compound  symmetry  case  method  calculated VBM–CBM gap [eV]  experiment
SnGe₇S₂Se₆  Pm, No. 6  -  rev-vdW-DF2  0.59  -
β-trisilicon tetranitride  -  started as P63  PBE0@PBE  6.48  Si3N4 (amorphous): band gap = 5.0 eV (approximate value)
Al₂Se₃ (dialuminum triselenide)  P3̄m1, No. 164  -  r²SCAN+D4  0.66  Al2Se3 (defect wurtzite, P63mc): band gap = 3.1 eV (300 K)
NbTiHf₂N₄  R3m, No. 160  -1% biaxial strain in the (0001) plane  DFT-PBE  0.00  -
Hg₂Cd₄SSe₅  P3m1, No. 156  +1% uniaxial strain along [0001], other dimensions held  mBJ  0.95  -
ordered Hf₀.₂₅Zr₀.₇₅S₂  Cmmm, No. 65  -  hybrid DFT (HSE06)  0.44  -
beta-beryllium monoxide  -  -2% biaxial strain in the (001) plane  DFT-PBE  7.30  unstrained BeO (wurtzite, P63mc): band gap = 10.6 eV
HfTiCN  P4/mmm, No. 123  +2% biaxial strain in the (001) plane  DFT-PBEsol  0.00  -
SnCs₂Br₂I₄  Imm2, No. 44  +0.8% uniaxial strain along [001]  HSE06@PBE  1.25  SnCs2Br2I4 (alloy, Fm-3m): band gap = 1.4 eV (film, from diffuse reflectance spectra)
TiPt2NiSi4  Pm  +2.4% biaxial strain in the (010) plane  DFT-PBE  0.00  -
Nb₂HfN₃  I4/mmm, No. 139  -  LAK  0.00  -
rutile hafnium(IV) oxide  -  +3% uniaxial strain along [110]  GLLB-SC  6.78  unstrained HfO2 (monoclinic, P21/c): band gap = 6.0 eV (approximate)